Formula	Space group	Case	experiment	Functional	V/N [A^3/atom]
monoclinic Pb3(AsO4)2	C2, No. 5	-	Pb3(AsO4)2 (P21/c): volume = 15.04 Å³/atom (diffraction)	r2SCAN	15
trigonal MnCrTe2	P-3m1, No. 164	-	-	PBE	23
orthorhombic EuPt2Al2	Fmmm, No. 69	-	-	r2SCAN	19
Y3Si5	P-62m	-	-	PBE	20
tetragonal TiMn4BeGa2	I41/amd, No. 141	-	-	r2SCAN	13
trigonal AgZrSe2	P-3m1, No. 164	-	-	r²SCAN+rVV10	21
monoclinic ThIF3	P21/m, No. 11	-	-	r²SCAN+rVV10	20
monoclinic Na2UTiO6	P21/c, No. 14	-	-	r2SCAN	12
rhombohedral Sc2S3	R3, No. 146	no spin	-	r2SCAN	22
TlBa2CuO5	P4/mmm	-	volume = 15.71 Å³/atom (diffraction)	r2SCAN	15
rhombohedral Ag2TcI6	R-3, No. 148	-	-	HSE06+D3	31
tetragonal SrCdPF	P4/nmm, No. 129	-	-	r2SCAN	20
tetragonal SrNi2As2	P4/nmm, No. 129	-	-	r2SCAN	17
tetragonal SrPbTi2O6	P4mm, No. 99	-	-	r²SCANh	12
La2Pt9B6	R-3m	-	-	PBE	15
Ru7B3	P63mc	-	volume = 11.37 Å³/atom (diffraction)	r2SCAN	11